Simulation summary

According to non-SCC DFTB (tight binding), silica (No. 1) (under biaxial strain of +2% in the (001) plane) has a strain energy per atom of 3.901 meV atom⁻¹ and a direction-averaged in-plane stress σ_ip (positive for tension) of 2.086 GPa. Experiment gives Bi2Te3 (R-3m) a band gap of 0.15 eV (300 K). At the revPBE+D3(BJ) level, bismuth telluride (No. 166) shows a computed band-gap energy of 0.29 eV. Experiment gives unstrained ZnS (sphalerite, F-43m) a band gap of 3.54 eV (298 K). At the rSCAN level, zinc sulfide (No. 156) (under biaxial strain of -1.2% in the (0001) plane) shows a computed direct band gap of 2.586 eV. At the DFT-r2SCAN level, AlBN2 (No. 160) shows a lowest optical phonon frequency at Γ (imaginary shown as negative) of 318.7 cm⁻¹. Experimentally, unstrained ZnCdSe2 (alloy, F-43m) has a band gap of 2.1 eV (experimental value quoted from Adachi's 2009 compilation). According to DFT-PBEsol, ZnCdSe2 (No. 8) (under biaxial strain of -2.4% in the (001) plane) has a computed band-gap energy of 0.73 eV. At the PBE0 level, InAlSb2 (P-4m2) shows a computed band-gap energy of 2.00 eV. At the DFT-r2SCAN level, InScTe2Se (No. 10) shows a computed band-gap energy of 0.00 eV. According to DFT-PBE, Co3PtSiGe (Pm) has a net magnetic moment μ of 0.32 μB per atom. At the DFT-PBE level, Ni2Pr2Mg (No. 127) shows a formation energy from the elements of -0.29 eV/atom. At the AM05 level, Ga4AsP3 (Amm2) (remark: doubtful: it includes the strain energy of another functional's geometry) shows a formation energy from the elements of -0.38 eV/atom. At the rev-vdW-DF2 level, Mo3WSe8 (No. 25) ((010) plane strained biaxially by +1.5%, remaining dimensions unchanged) shows a harmonic average of the effective mass of holes over crystal directions of 0.910 mₑ, a strain energy per atom of 5.870 meV atom⁻¹ and a direction-averaged in-plane stress σ_ip (positive for tension) of 3.112 GPa. At the DFT-PBEsol level, FeCo2Ni3 (P4mm) shows an atomic volume of 10.5 Å3/atom. According to PBE+D3(BJ), BiSb3Te6 (No. 8) (under biaxial strain of -1.2% in the (100) plane) has an atomic volume of 31.7 Å3/atom. According to PET-MAD-S 1.6+D3(BJ) (machine-learned potential), Bi2Sb4Te9 (No. 164) (under biaxial strain of -4.5% in the (0001) plane) has a strain energy per atom of 28.33 meV atom⁻¹ and a direction-averaged in-plane stress σ_ip (positive for tension) of -3.185 GPa. According to DFT-PBEsol, InHgPt (No. 160) has an atomic volume of 21.6 Å3/atom. According to PBE+D3(BJ), ZnSn2CdO4 (No. 99) (remark: doubtful) has a harmonic average of the effective mass of holes over crystal directions of 0.875 mₑ.